## Rb₂ZrF₆ (space group #164)
r2SCAN+D4 results
remark: the highest of several in any direction
longitudinal optical phonon frequency at the Γ point: 585 cm-1

## fluorite CaF₂
vdW-DF2 results
K0: 81 GPa
experiment: bulk modulus 86.3 GPa (isothermal)

## bcc Ba
RPBE results
P-wave velocity: 2.10 km/s
S-wave velocity VS: 1.24 km/s
Debye temperature θD: 95.2 K
experiment: longitudinal speed of sound 2080 m/s (bcc, 293 K), transverse speed of sound 1160 m/s (W type (bcc)), Debye temperature 110.5 K (0 K)

## Fe3P (space group I-4)
optB86b-vdW results
total magnetic moment per atom: 1.38 Bohr magnetons per atom
experiment: saturation moment per atom 1.381 μB (magnetization extrapolated to infinite field and 0 K)

## sigma-Ta2Al (space group P42/mnm)
vdW-DF-cx results
volume: 16.8 Å³/atom

## Cs₂AgVS₄ (space group #70)
HSE06+D3 results
cell parameter a: 5.771 Å
b-axis length: 13.765 Å
lattice parameter c: 23.448 Å
experiment: a = 5.846, b = 13.943, c = 24.241 Å (on the paper's own axes)

## double hexagonal close-packed La
vdW-DF2 results
isotropic shear modulus: 13.8 GPa
isotropic modulus of elasticity E: 35.3 GPa
isotropic transverse contraction ratio: 0.281
elastic constant C11: 46.2 GPa
elastic constant C12: 20.5 GPa
elastic constant C13: 14.6 GPa
experiment: shear modulus 14.9 GPa (dhcp), Young's modulus 38.4 GPa (hcp), Poisson's ratio 0.28 (polycrystal, 295 K)

## B3 BeTe
r2SCAN0 results
cell parameter a: 5.637 Å
experiment: a = 5.626 Å (sphalerite, 298 K)

## h-HoMnO₃
r2SCAN+U results
K0: 172 GPa

## Al2W3O12 (space group Pbcn)
SCAN results
E_form: -2.60 eV/atom

## chalcopyrite CuInSe₂
rVV10 results
volume: 25.9 Å³/atom
experiment: volume 24.24 Å³/atom (diffraction)

## TlBiTe₂ (space group #166)
r2SCAN+D3 results
calculated energy band gap: 0.59 eV

## rock-salt YN (space group Fm-3m), on the r2SCAN structure
evGW0 results
calculated energy band gap: 1.11 eV
experiment: band gap 1.5 eV

## RbAuCl₄ (space group #15), on the r2SCAN+rVV10 structure
G0W0@r2SCAN results
calculated energy band gap: 4.31 eV
experiment: optical gap 2.37 eV (layered ABX4 type, monoclinic, powder absorption spectroscopy)

## CaGeO₃ perovskite (space group #62)
r2SCAN+rVV10 results
calculated min. direct gap: 3.04 eV

## Ta₂AlC MAX phase (space group #194)
PBE+D3 results
E_form: -0.55 eV/atom